crystal, space group, method, V/N [A^3/atom], measured
Sc2Ge2S5, P-3m1, r²SCAN+rVV10, 20.6, -
tetragonal YTi2Ga4, #139, PET-OMAD-S (machine-learned potential), 17.1, volume 17.65 Å³/atom (diffraction)
cubic GeCSn14, #216, PET-MAD-S 1.6 (machine-learned potential), 31.6, -
rhombohedral NiCu4, #166, MACE-MPA-0 (machine-learned potential), 11.8, -
Cs2IBr, P4/mmm, DFT-LDA, 47.9, -
trigonal ordered Ta0.5Nb0.5N, #157, DFT (PBE), 11.5, -
Si, -, PW91, 20.5, "volume 20.02 Å³/atom (300 K, diffraction)"
orthorhombic Zr2Nb3CN4, #71, SevenNet-0 (machine-learned potential), 11.7, -
rhombohedral Ta2CS, #166, DFT (PBEsol), 13.5, -
tetragonal Ni2CdO4, #88, PET-OMat-S (machine-learned potential), 11.4, -
alpha-Sc, -, DFT (PBEsol), 23.6, volume 24.97 Å³/atom (diffraction)
trigonal AlIn2Ga3Sb6, #157, r2SCAN meta-GGA, 31.0, -
cubic Hf4C3N, #221, MS2, 12.0, -
rhombohedral InGaO3, #148, SevenNet-l3i5+D3(BJ) (machine-learned potential), 11.4, InGaO3 (P63/mmc): volume 11.42 Å³/atom (diffraction)
keatite (SiO2), -, DFT (PBEsol), 14.3, volume 13.34 Å³/atom (diffraction)
tetragonal NaLaHf2O6, #121, DFT (PBEsol), 13.0, -